{"compound": "t-HfO2", "system": "at p = 5 GPa", "lab value": "HfO2 (P21/c) at ambient pressure: highest zone-centre phonon = 773 cm⁻¹ (Raman scattering)", "method": "DFT-PBEsol", "remark": "without LO-TO splitting", "ω_max(Γ) [1/cm]": 686}
{"compound": "GaAlO2", "space_group": "R-3m", "system": "+1.2% uniaxial strain along [1-100]", "method": "DFT-HSE06", "remark": "without LO-TO splitting", "ω_max(Γ) [1/cm]": 726}
{"compound": "Cd4Zn3S5Te2", "space_group": "R3m, no. 160", "system": "under biaxial strain of +1% in the (0001) plane, other dimensions fixed", "method": "DFT-PBEsol", "remark": "without LO-TO splitting", "ω_max(Γ) [1/cm]": 315}
{"compound": "HfPd", "space_group": "Cmcm", "method": "DFT-r2SCAN", "remark": "without LO-TO splitting", "ω_max(Γ) [1/cm]": 178}